## NaBa$_4$Sb$_3$O$_{12}$ (space group No. 229)
hybrid DFT (HSE06) results
theoretical band gap E$_g$: 3.70 eV

## sodium beta-alumina (NaAl$_{11}$O$_{17}$)
rVV10 results
second-order elastic constant C$_{33}$: 249 GPa
second-order elastic constant C$_{44}$: 35.4 GPa
second-order elastic constant C$_{66}$: 93.0 GPa
lab value: C33 = 245 GPa (beta alumina, single crystal, inelastic neutron scattering), C44 = 45 GPa (beta alumina, single crystal, optical interferometry), C66 = 108 GPa (beta alumina, single crystal, optical interferometry)

## Zr2SnC MAX phase (space group P63/mmc)
r2SCAN0 results
effective isotropic shear modulus μ: 89.1 GPa
polycrystalline elastic modulus E: 221 GPa
Poisson coefficient ν in the isotropic approximation: 0.239
second-order elastic constant C$_{11}$: 241 GPa
second-order elastic constant C$_{12}$: 74.5 GPa
second-order elastic constant C$_{13}$: 97.3 GPa
lab value: Young's modulus = 178 GPa (211 MAX phase)

## PtHg2 (space group P4/mmm)
DFT (r2SCAN) results
unit cell dimension a: 4.765 Å
unit-cell edge length c: 2.951 Å
lab value: a = 4.687, c = 2.913 Å (diffraction)

## farringtonite Mg3(PO4)2 (space group P21/c)
BLYP results
volume: 12.9 Å³/atom
lab value: volume = 12.18 Å³/atom (diffraction)

## hauerite (manganese disulphide)
LAK results
volume: 19.5 Å³/atom
lab value: volume = 18.76 Å³/atom (diffraction)

## wolframite-type magnesium molybdate
PBE+U results
E$_f$: -2.36 eV atom⁻¹
lab value: MgMoO4 (C2/m): formation enthalpy = -329.9 kcal/mol (298 K)

## AlB2-type magnesium diboride (space group No. 191)
r2SCAN0 results
volume: 9.5 Å³/atom
lab value: volume = 9.68 Å³/atom (diffraction)

## LuFe$_2$O$_4$ (space group No. 166)
r2SCAN0 results
volume: 12.0 Å³/atom
lab value: volume = 12.34 Å³/atom (diffraction)

## spinel-type potassium cadmium cyanide
r2SCAN0 results
theoretical minimum direct band gap: 8.85 eV

## potassium lead chloride (space group No. 14)
revTPSS results
remark: it relaxed far from the starting structure
volume: 27.9 Å³/atom
lab value: volume = 27.44 Å³/atom (diffraction)

## green phase Er-211
BLYP results
remark: 4f moments left out
spin moment of copper: 0.53 μ_B

## CsTmZnTe3 (space group Cmcm), on the r2SCAN+rVV10 structure
an optimally tuned hybrid results
remark: 4f levels left out
theoretical band gap E$_g$: 2.65 eV

## UB2 (space group P6/mmm)
r2SCANh results
magnetic moment: 0.44 Bohr magnetons per atom

## Nowotny–Juza lithium zinc phosphide
AM05 results
theoretical minimum direct band gap: 1.73 eV

## thallium gallium ditelluride (space group No. 140)
B3LYP results
theoretical minimum direct band gap: 1.67 eV

## cadmium(II) oxide (space group No. 225)
optB88-vdW results
remark: the same as its TO mode, since it is a metal in this method
Γ-point LO phonon wavenumber: 247 cm-1
lab value: zone-centre LO phonon = 527 cm⁻¹ (cubic)

## rock-salt BaSe (space group Fm-3m)
SCAN results
K$_0$: 40 GPa
lab value: bulk modulus = 41.5 GPa

## YbIn3 (space group Pm-3m)
vdW-DF-cx results
longitudinal elastic wave velocity: 3.34 km/s
transverse elastic wave velocity: 1.91 km/s
Debye temperature (Θ$_D$): 219 K

## Cs$_2$CdSn$_3$Se$_8$ (space group No. 19)
hybrid DFT (HSE06) results
volume: 37.2 Å³/atom
lab value: volume = 33.44 Å³/atom (293 K, diffraction)

## bismuthinite (bismuth trisulfide)
HSE06, corrected for spin-orbit coupling results
theoretical minimum direct band gap: 1.60 eV
lab value: Bi2S3 (Pnma): smallest direct gap = 1.7 eV (electrodeposited film)

## thallium vanadium sulfide (space group No. 217)
hybrid DFT (HSE06) results
theoretical band gap E$_g$: 2.91 eV
lab value: band gap = 1.76 eV (cubic, photoconductivity)

## B1 potassium bromide
LAK results
E$_f$: -2.00 eV atom⁻¹
lab value: formation enthalpy = -393.8 kJ/mol (B1, 298.15 K)

## Ba$_3$Dy$_2$P$_4$S$_{16}$ (space group No. 60)
SCAN results
remark: 4f levels left out
theoretical minimum direct band gap: 2.76 eV

## Lu$_5$In$_3$ (space group No. 193)
MACE-MPA-0 (a learned potential that was trained on PBE), at its own relaxed structure and not DFT's results
volume: 27.2 Å³/atom

## UAs2 (space group P4/nmm)
BEEF-vdW results
remark: in its own antiferromagnetic order
magnetic moment: 0.00 Bohr magnetons per atom

## thallium selenide iodide (space group No. 128), r2SCAN+rVV10 optimized structure
DD-r2SCANH with spin-orbit coupling results
theoretical minimum direct band gap: 2.05 eV
lab value: band gap = 1.86 eV

## alpha-Bi2O2(SeO3) (space group Aem2)
DFT-LDA results
ε$_{inf}$: 5.40

## lithium metagermanate (space group No. 36)
r2SCAN0 results
theoretical band gap E$_g$: 7.00 eV
lab value: optical gap = 6.0 eV

## palmierite-type barium orthovanadate
DFT (PBE) results
unit cell dimension a: 5.855 Å
unit-cell edge length c: 21.413 Å
lab value: a = 5.773, c = 21.339 Å (diffraction)

## SmAlO3 (space group Pnma)
BEEF-vdW results
remark: 4f levels left out
theoretical band gap E$_g$: 4.84 eV

## thallium metal (space group No. 194)
DFT (PBEsol) results
second-order elastic constant C$_{33}$: 59.2 GPa
second-order elastic constant C$_{44}$: 9.0 GPa
second-order elastic constant C$_{66}$: 4.0 GPa
lab value: C33 = 52.8 GPa (single crystal, 300 K), C44 = 7.3 GPa (hexagonal, single crystal, 298 K), C66 = 2.7 GPa (hcp, 300 K)